According to r²SCAN, SrMn2P2 (I4/mmm) has a bulk modulus K of 56 GPa.
At the r²SCAN+U level, Fe(SeO3)F (P21/c, No. 14) shows a bulk modulus K of 71 GPa.
According to r²SCAN, ZrVO4 (C2/c) has a bulk modulus K of 233 GPa.
According to r²SCAN, alpha-Li3AlH6 has a bulk modulus K of 37 GPa. In experiments on it, the bulk modulus is 32 GPa (powder, synchrotron X-ray diffraction in a diamond anvil cell).
At the r²SCAN level, Sc2Ru5B4 (Pbam, No. 55) shows a bulk modulus K of 261 GPa.
According to GGA-PBEsol, TbCoGa5 (P4/mmm) has a bulk modulus K of 99 GPa.
At the r²SCAN level, MnCu (P4/mmm) shows a bulk modulus K of 116 GPa.
According to r²SCAN+U, Ni7(PO4)6 (P-1, No. 2) has a bulk modulus K of 108 GPa.
At the r²SCAN level, CaCuAs2 (Pnma) shows a bulk modulus K of 62 GPa.
At the r²SCAN level, Sm2InTe (Cmcm, No. 63) shows a bulk modulus K of 61 GPa.
According to r²SCAN, YBiO4 (P21/c, No. 14) has a bulk modulus K of 150 GPa.
At the r²SCAN level, kyanite-type Al2GeO5 (P-1, No. 2) shows a bulk modulus K of 176 GPa.